Calculated properties

formula	symmetry	method	remark	formation enthalpy [eV/atom]	experiment
AuSn2	Pnnm, No. 58	BEEF-vdW	doubtful: it relaxed to a cell whose proportions differ from the given one's by over 8%	-0.07	AuSn2 (ε, Pbca): formation enthalpy = -42.43 kJ/mol, or -0.1466 eV/atom (273 K)
V3MoRu2	P4/mmm, No. 123	DFT-PBEsol	-	-0.24	-
Sr2ZnO3	Immm, No. 71	MACE-MPA-0 (machine-learned potential)	-	-2.37	-
Ti2SbP	P63/mmc	rSCAN	-	-1.03	-
CaSn2	P-3m1, No. 164	hybrid DFT (HSE06)	-	-0.43	-
ordered Rb0.5Na0.5BeP	P4mm, No. 99	DFT-PBEsol	-	-0.41	-
trisodium phosphide	P6/mmm, No. 191	hybrid DFT (HSE06)	doubtful: it includes the strain energy of another functional's geometry	-0.32	Na3P (Na3As type, P63/mmc): formation enthalpy = -32 kcal/mol
Ga5P2As3	Imm2	AM05	doubtful: it includes the strain energy of another functional's geometry	-0.36	-
Cd3S2Se	P-4m2, No. 115	PET-OMat-S (machine-learned potential)	-	-0.64	-
Ca4YScSe6	C2/m, No. 12	DFT (r2SCAN)	-	-2.16	-
Hg2Mg3S3Te2	R3m	hybrid DFT (HSE06)	-	-0.87	-
SnPbSi	Imm2	DFT-PBEsol	-	0.29	-
TiSn	P6/mmm, No. 191	TPSS	doubtful	-0.27	-
Ga6AsSb5	P3m1, No. 156	DFT (r2SCAN)	-	-0.25	-
Sr2CdIn3	Cm, No. 8	PET-OMat-S (machine-learned potential)	-	-0.45	-
Sr3AlO	Pm-3m, No. 221	vdW-DF-C09	-	-1.39	-
Ba2LaAsO6	Fm-3m, No. 225	DFT-PBEsol	-	-2.61	-
BaSrSeSO8	P3m1, No. 156	MACE-MPA-0 (machine-learned potential)	-	-2.09	-
Ta3B4	Immm	DFT (r2SCAN)	-	-0.82	-
ordered Sc0.5In0.5N	C2/m, No. 12	mBEEF	-	-0.91	-
Mg2ZnN2	C2/m, No. 12	r²SCAN+rVV10	-	-0.63	-
ordered Ga0.4Al0.6P	I-4m2, No. 119	hybrid DFT (HSE06)	-	-0.65	-
Ti2AlC	R-3m, No. 166	WC	-	-0.75	-
NiO	R-3m	DFT (LDA)	-	-0.79	formation enthalpy = -239.7 kJ/mol (powder, 298 K, experimental value from Kubaschewski's thermochemical tables)